crystal	space group	method	energy of formation [eV/atom]	observed
diarsenic trisulfide	No. 12	rev-vdW-DF2	-0.22	As2S3 (P21/c): formation enthalpy = -91.61 kJ/mol (298 K, fluorine bomb calorimetry)
tantalum digermanide	No. 129	DFT-r2SCAN	-0.13	-
HfTa2V3C6 (hafnium tantalum vanadium carbide)	No. 123	DFT-HSE06	-0.58	-
Mg3S2Se	No. 71	r²SCAN-L	-1.52	-